DFT results

Formula; Symmetry; Case; Theory; V/N [Å³ per atom]; measured
Br5Cs3Mn; I4/mcm; -; DFT (PBEsol); 38.4; volume 39.83 Å³/atom (diffraction)
39R-silicon carbide; -; +3% biaxial strain parallel to (11-20); EDIP (force field); 10.8; unstrained SiC (P3m1): volume 10.33 Å³/atom (diffraction)
AlCoCu; Pmmm; -; PET-OMat-S (machine-learned potential); 14.2; -
monoclinic WO3; P21/c; +1% uniaxial strain along [010]; DFT (PBEsol); 13.7; unstrained WO3 (P21/c): volume 13.22 Å³/atom (diffraction)
AlInN8Sc6; P2/m; under uniaxial strain of -1% in the [010] direction; PET-OMAD-S (machine-learned potential); 10.9; -
Heusler AlNi2Ti; -; -; PW91; 12.8; -
Li2TaNbO6; C2; -0.5% biaxial strain in the (100) plane; DFT (PBEsol); 11.8; -
Co2Al5; C2/m; +0.8% biaxial strain in the (100) plane; PET-OMAD-S (machine-learned potential); 13.5; unstrained Co2Al5 (P63/mmc): volume 13.67 Å³/atom (diffraction)
Sr2Ge; P63/mmc; -; SevenNet-0 (machine-learned potential); 32.7; Sr2Ge (Pnma): volume 33.67 Å³/atom (diffraction)
In2Ga5P7; R3m; -; PET-OMAD-S (machine-learned potential); 21.6; -
ilmenite-type calcium stannate; -; at a pressure of 6 GPa; DFT (PBEsol); 12.8; CaSnO3 (R-3) at ambient pressure: volume 13.29 Å³/atom (diffraction)
SrCoV3O8; R-3m; -; PBE+U; 14.3; -